Calculated properties

cubic ZnSe; LDA; optical permittivity ε_opt 7.52; vs experiment: electronic permittivity 6.2 (zincblende, 300 K)
β-Ga2O3 (space group C2/m); HSE06+D3; optical permittivity ε_opt 3.57; vs experiment: electronic permittivity 3.7 (from n squared)
orthorhombic SmAlO3; LDA; optical permittivity ε_opt 4.42
diamond cubic Si; B3LYP; optical permittivity ε_opt 10.9; vs experiment: electronic permittivity 11.9 (optical frequency)
hexagonal InN; HSE06; optical permittivity ε_opt 7.20; vs experiment: electronic permittivity 8.4 (wurtzite, 300 K)
LiF (space group Fm-3m); HSE06; optical permittivity ε_opt 1.96; vs experiment: electronic permittivity 1.96
zinc-blende AlSb; PBE; optical permittivity ε_opt 12.0; vs experiment: electronic permittivity 10 (300 K)
β-PbF2; PBE; optical permittivity ε_opt 3.29; vs experiment: electronic permittivity 2.9 (fluorite, approximate value)
cubic double perovskite Ba2MgWO6; PBE; optical permittivity ε_opt 4.52
NbSbO4 (space group Pna21); PBEsol; optical permittivity ε_opt 6.37
(NH4)6Sb4(SO4)3F12 (space group P3); revPBE (remark: it relaxed far from the starting structure); optical permittivity ε_opt 2.15
NaCl-type BaO; PBEsol; optical permittivity ε_opt 4.28; vs experiment: electronic permittivity 3.83 (rocksalt)